| Crystal | Symmetry | Case | measured | Method | Result |
|---|---|---|---|---|---|
| rhombohedral perovskite KNbO₃ | - | - | KNbO3 (P4mm): volume = 12.98 Å³/atom (diffraction) | SCAN | atomic volume 13 Å³/atom |
| Mg₂GeSnO₆ | Cc | - | - | PBE | computed direct gap Eg,dir 2.131 eV |
| galena (PbS) | Fm-3m | - | electron mass = 0.16 m_e (halite, density-of-states) | r2SCAN | CBM effective mass 0.17 m0 |
| MgZnAs₂O₇ | C2 | - | - | PBEsol | CBM effective mass 0.34 m0 |
| ordered WSe₁.₅S₀.₅ | - | sheet, uniaxial ε = +3% along the shortest lattice translation | - | PBE | directional harmonic mean hole mass ⟨1/mh*⟩⁻¹ 0.414 m0; strain energy 9.505 meV/atom; uniaxial stress (tension positive) 3.179 N/m |
| ordered In₀.₅Ga₀.₅Te | I4/mcm | +3.6% biaxial strain parallel to (001), zero out-of-plane strain | - | PBEsol | wavenumber of the lowest-lying optical phonon at the Brillouin zone centre (negative if imaginary) -39.41 1/cm |
| Al₃GaN₂As₂ | Fmm2 | - | - | vdW-DF-C09 | computed band-gap energy 0.0 eV |
| Ga₃P₂As | P3m1 | +1.6% (0001) biaxial strain | - | GW (G0W0 from PBE) | computed direct gap Eg,dir 1.574 eV |